DFT results

| Formula | Space group | Case | Functional | Remark | Result | measured |
|---|---|---|---|---|---|---|
| Zn4GeSiO8 | P3m1 | - | GGA-PBEsol | - | mean high-frequency relative permittivity 3.960; zero-frequency electronic refractive index (directional average) 1.990 | - |
| Mg3Pd3As4 | P-43m | - | LDA | - | electronic DOS in a window of about ±0.2 eV centered on the Fermi energy 0.539 states/eV per atom | - |
| ordered Cd0.8Hg0.2Se | I-4 | - | HSE06@PBE | - | calculated bandgap energy 1.1 eV | - |
| LiMnNbO4 | Imma | - | optB88-vdW | not the ground state | magnetization M 0.5 μB/atom | - |
| LiMnS2 | C2/m | - | r²SCAN | not the ground state | mean atomic volume 16 Å^3/atom | - |
| YHf2Nb | Pmm2 | - | GGA-PBEsol | doubtful: it includes the strain energy of another functional's geometry | ΔHf 0.2 eV atom⁻¹ | - |
| CSi5 | P3m1 | - | r²SCAN | - | mean atomic volume 17 Å^3/atom | - |
| LaNbSe4 | I41/a | -3% biaxial strain in the (001) plane | PET-MAD-S 1.6 (machine-learned potential) | - | total energy per atom referenced to zero strain 12.34 meV per atom; mean in-plane stress (negative in compression) -2.320 GPa | - |
| ReMoSSe3 | P3m1 | - | LDA | doubtful | largest atomic spin magnetic moment 0.000 μB | - |
| GeSSe | P-3m1 | - | LDA | - | B0 43 GPa | - |
| L12 YPd3 | Pm-3m | - | LDA | - | mean atomic volume 16 Å^3/atom | volume 16.74 Å³/atom (diffraction) |
| K5AgSe3 | P-62m | - | HSE | - | calculated bandgap energy 1.9 eV | - |